DFT results

* 3C-SiC (F-43m): PET-OMAD-S (machine-learned potential) volume per atom 10.3 Å³ per atom; vs observed: volume = 10.35 Å³/atom (diffraction)
* AlB2-type titanium diboride (P6/mmm, #191), P = 7.5 GPa: DFT-PBEsol single-crystal elastic constant C33 516.0 GPa, single-crystal elastic constant C44 299.8 GPa, ν_H 0.130, longitudinal acoustic velocity (polycrystalline average) 12.00 km s⁻¹, aggregate shear-wave velocity V_S 7.830 km s⁻¹, θ_D^el 1269 K; vs observed: TiB2 (P6/mmm) at ambient pressure: C33 = 454.5 GPa (single crystal, 300 K, rectangular parallelepiped resonance), C44 = 262.6 GPa (single crystal, 300 K), Poisson's ratio = 0.11 (polycrystal), longitudinal speed of sound = 10.91 km/s (typical polycrystalline ceramic, density 4.48 g/cm3), transverse speed of sound = 7000 m/s (ceramic), Debye temperature = 820 K (calorimetric, low temperature, acoustic modes only convention, low-temperature heat capacity)
* w-aluminum nitride, +1% equibiaxial strain in (0001), other strain components zero: PBE+D4 theoretical direct band gap 4.029 eV; vs observed: unstrained AlN (wurtzite, P63mc): band gap = 6.2 eV (300 K, direct)
* hcp Mg (P63/mmc), +1% biaxial strain in the (0001) plane: DFT-PBE lowest zone-center optical phonon frequency (negative if imaginary) 157.6 cm^-1
* NaAg2 (Fd-3m), +1% biaxial strain in the (001) plane: MACE-MPA-0 (machine-learned potential) strain energy per atom 0.771 meV per atom, mean biaxial stress (tension positive) 0.553 GPa
* B2 MgTl (Pm-3m): DFT-PBEsol lattice parameter a 3.616 Å, mass density 8.029 g/cm3, mean distance to the closest neighbouring atom 3.132 Å, avg. distance from Tl to its 8 NNs 3.132 Å; vs observed: a = 3.64 Å (CsCl type, 298 K)
* ScInN2 (P-4m2), -2% biaxial strain in the (001) plane: DFT-PBEsol bulk elastic modulus 150 GPa
* zinc-blende ZnSe (F-43m, #216), (001)-plane biaxial strain: +1%: PBEsol on HSE06 bands with spin–orbit coupling μ_n (directional avg., T = 300 K) 778.5 cm²/(V s), average electron mobility in the strained plane at 300 K 778.1 cm²/(V s), cross-plane electron mobility (normal to the strained plane, 300 K) 779.2 cm²/(V s), μ_h (300 K, directional average) 82.76 cm²/(V s), average hole mobility in the strained plane at 300 K 73.98 cm²/(V s), μ_h,⊥ (⊥ to strained plane, T = 300 K) 100.3 cm²/(V s); vs observed: unstrained ZnSe (F-43m): electron mobility = 540 cm²/(V s) (300 K, drift mobility, purest material), hole mobility = 28 cm²/(V s) (298 K)